DFT results

Cu3CaSi (No. 107) | DFT (PBEsol) | elastic modulus C33: 117.5 GPa | elastic modulus C44: 31.89 GPa | directionally averaged bare plasma frequency: 5.638 eV | unscreened plasma energy in the basal plane: 5.473 eV | unscreened plasma frequency along c: 5.956 eV | directionally averaged resistivity–mean free path product: 11.22 10⁻¹⁶ Ω m²
HfSnO4 (Cmmm), -2.25% biaxial strain in the (100) plane, other dimensions held | DFT-LDA | computed E_g: 2.56 eV
TaTiGe (No. 129) | r²SCAN+SOC | volume per atom: 17.0 Å^3/atom
FrRb2Ag3P2 (R-3m) | DFT (PBEsol) | isotropic shear modulus μ (Hill approximation): 12.01 GPa | VRH-averaged elastic modulus E: 31.18 GPa | elastic modulus C11: 40.60 GPa | elastic modulus C12: 13.70 GPa | elastic modulus C13: 19.77 GPa
PrMn2Si2 (I4/mmm) | MACE-MPA-0 (machine-learned potential) | volume per atom: 17.0 Å^3/atom; vs experiment: volume 17.04 Å³/atom (diffraction)
ordered PdAl0.5Ga0.5Te4 (No. 2) | HSE06 hybrid DFT | electronic DOS in a window of about ±0.4 eV centered on the Fermi energy: 0.354 states/eV per atom
BiAuO4 (No. 82) | WC | computed E_g: 0.27 eV
ZrScSi2As2 (No. 99) | r2SCAN meta-GGA | volume per atom: 18.3 Å^3/atom
AgTi (No. 51), -2.4% biaxial strain in the (010) plane | EAM (force field) | total energy per atom referenced to zero strain: 10.93 meV atom⁻¹ | avg. in-plane stress (+ = tension): -3.937 GPa
ordered Ta0.5Nb0.5As0.5P0.5 (No. 7), +1.5% biaxial strain in the (010) plane | r2SCAN meta-GGA | total energy per atom referenced to zero strain: 9.632 meV atom⁻¹ | avg. in-plane stress (+ = tension): 5.976 GPa
Al2CaSi2O8 (No. 147) | MACE-MPA-0 (machine-learned potential) | elastic modulus C44: 34.00 GPa | Voigt-Reuss-Hill Poisson ratio ν_VRH: 0.293 | v_L (polycrystal): 7.595 km s⁻¹ | transverse elastic wave velocity in the polycrystal: 4.110 km s⁻¹ | elastic Debye temperature θ_D: 576.8 K; vs experiment: Al2CaSi2O8 (Ca-feldspar, P-1): Poisson's ratio 0.303, transverse speed of sound 3.75 km/s; Al2CaSi2O8 (P-1): Debye temperature 546 K (298 K, from elastic constants); Al2CaSi2O8 (anorthite, P-1): longitudinal speed of sound 7.28 km/s (polycrystal, 298 K, hot-isostatic-pressed, ambient pressure, ultrasonic interferometry)
Al2TiSi (No. 63) | SCAN | electronic DOS in a window of about ±0.2 eV centered on the Fermi energy: 0.291 states/eV per atom
HfAg2Rb2S4 (No. 21) | PET-OMat-S (machine-learned potential) | softest optical mode frequency at q = 0 (negative if unstable): 20.95 cm^-1
AlMo6Ge (No. 200) | DFT (PBEsol) (remark: without LO-TO splitting) | ω_max(Γ): 351 cm^-1
AuSrGe3 (No. 107) | optB88-vdW | electronic DOS in a window of about ±0.2 eV centered on the Fermi energy: 0.309 states/eV per atom
4H-SnS2, +1.12% shear strain between [1-100] and [0001] | PBEsol on HSE06 bands + SOC | isotropically averaged electron mobility μ_e at 300 K: 90.19 cm2/V·s; vs experiment: unstrained SnS2 (P-3m1): electron mobility 51.5 cm²/(V s) (295 K, Hall mobility, highest value in a review's table)